cubic MnZn (Pm-3m) was studied in SevenNet-l3i5 (machine-learned potential) (remark: not the ground state), where its cell volume per atom equals 13.5 A^3/atom. In experiments on it, the volume is 14.47 Å³/atom (diffraction).
Within GGA-PBE, hexagonal Hf2Zr2Cr3Fe5 (P63/mmc) is found to have a cell volume per atom of 14.5 A^3/atom.
Within PET-OMAD-S (machine-learned potential), MAX-phase Mo2GaC (+1.2% isotropic strain within the (0001) plane) is found to have a cell volume per atom of 13.2 A^3/atom.
Within r²SCAN, YPtBi (F-43m) (+2% uniaxial strain along [111]) is found to have a cell volume per atom of 25.3 A^3/atom.
Within PBE+D3(BJ), rhombohedral YBiTe3 (R3m) (+0.8% isotropic strain within the (0001) plane) is found to have a cell volume per atom of 33.5 A^3/atom.
Within MACE-MPA-0 (machine-learned potential), tetragonal TiCo2Ni (P4/mmm) (-0.8% isotropic strain within the (100) plane) is found to have a cell volume per atom of 11.7 A^3/atom.
rhombohedral Na3GdBr6 (R3) (under uniaxial strain of +1.5% in the [0001] direction) was studied in PET-OMat-S (machine-learned potential), where its cell volume per atom equals 32.7 A^3/atom.
Within r2SCAN+rVV10, trigonal Pb2SnI6 (P-3m1) is found to have a cell volume per atom of 41.8 A^3/atom.
Within MACE-MPA-0 (machine-learned potential), rhombohedral Sc2YAlO6 (R3) is found to have a cell volume per atom of 11.6 A^3/atom.
monoclinic CoPtNi2Si4 (Pm) (under uniaxial strain of +0.8% in the [100] direction) was studied in SevenNet-0 (machine-learned potential), where its cell volume per atom equals 12.9 A^3/atom.
rhombohedral Ba2PCl (R-3m) was studied in AM05, where its cell volume per atom equals 35.2 A^3/atom. Measurements on it find a volume of 35.15 Å³/atom (diffraction).
O3-type NaCrO2 was studied in GGA-PBEsol (remark: not the ground state), where its cell volume per atom equals 10.2 A^3/atom.
Within GGA-PBEsol, NaLiTa2O6 (P4/mmm) is found to have a cell volume per atom of 12.2 A^3/atom.
In2AlN3 (P3m1) was studied in SevenNet-0+D3(BJ) (machine-learned potential), where its cell volume per atom equals 13.9 A^3/atom.
Within PET-MAD-S 1.6 (machine-learned potential), monoclinic SnSi5 (C2/m) (+1.5% isotropic strain within the (100) plane) is found to have a cell volume per atom of 22.8 A^3/atom.
Within r2SCAN+rVV10, dyscrasite (Ag3Sb) (Pmm2) (under uniaxial strain of +1% in the [001] direction) is found to have a cell volume per atom of 19.4 A^3/atom. As measured, unstrained Ag3Sb (Pmm2) has a volume of 18.69 Å³/atom (diffraction).
TiMoN (I41md) (+1.2% uniaxial strain along [100]) was studied in GGA-PBE, where its cell volume per atom equals 12.2 A^3/atom.
Within EAM (force field), monoclinic Co2Ag2Al3 (Cm) (under uniaxial strain of -1% in the [001] direction) (remark: doubtful: it relaxed to a cell whose proportions differ from the given one's by over 8%) is found to have a cell volume per atom of 15.1 A^3/atom.
Within DFT-LDA, CuAu-I ordered GaInAs2 (P-4m2) (+1% biaxial strain in the (001) plane) is found to have a cell volume per atom of 25.1 A^3/atom.
Within DFT-LDA, monoclinic GeSi5N8 (Pm) (-0.75% isotropic strain within the (100) plane) is found to have a cell volume per atom of 10.5 A^3/atom.
cubic CTiO4 (F-43m) was studied in GGA-PBE, where its cell volume per atom equals 16.7 A^3/atom.
tetragonal Pb2TiSnO6 (P4/mmm) was studied in GGA-PBE, where its cell volume per atom equals 13.3 A^3/atom.
tetragonal MoAl2 (I4/mmm) was studied in GGA-PBE, where its cell volume per atom equals 15.5 A^3/atom.
monoclinic In3B5As8 (Pm) was studied in PET-MAD-S 1.6 (machine-learned potential), where its cell volume per atom equals 19.7 A^3/atom.
monoclinic HfZrN2 (C2/m) (under uniaxial strain of -2.4% in the [010] direction) was studied in CHGNet 0.3.0 (machine-learned potential), where its cell volume per atom equals 11.9 A^3/atom.
Within PET-OMat-S (machine-learned potential), monoclinic Hf5N5O2 (C2/m) is found to have a cell volume per atom of 11.7 A^3/atom.
Within GGA-PBEsol, rhombohedral CuZnO2 (R-3m) (P = 12 GPa) is found to have a cell volume per atom of 9.0 A^3/atom.
Within MACE-MPA-0 (machine-learned potential), monoclinic SrTaZn4Sb4 (P2/m) is found to have a cell volume per atom of 23.0 A^3/atom.
Within r²SCAN, zinc-blende GaN is found to have a cell volume per atom of 11.4 A^3/atom. Experiment gives GaN (P63mc) a volume of 11.52 Å³/atom (diffraction).
orthorhombic W2IrPt (Pmm2) (-1.5% isotropic strain within the (100) plane) was studied in GGA-PBEsol, where its cell volume per atom equals 14.6 A^3/atom.
monoclinic LiTiV2O6 (Cm) (-1.6% isotropic strain within the (100) plane) was studied in GGA-PBEsol, where its cell volume per atom equals 10.1 A^3/atom.
Within CHGNet 0.3.0 (machine-learned potential), rhombohedral Fe2S3 (R-3c) (-0.8% isotropic strain within the (0001) plane) (remark: doubtful: it relaxed to a cell whose proportions differ from the given one's by over 8%) is found to have a cell volume per atom of 13.8 A^3/atom.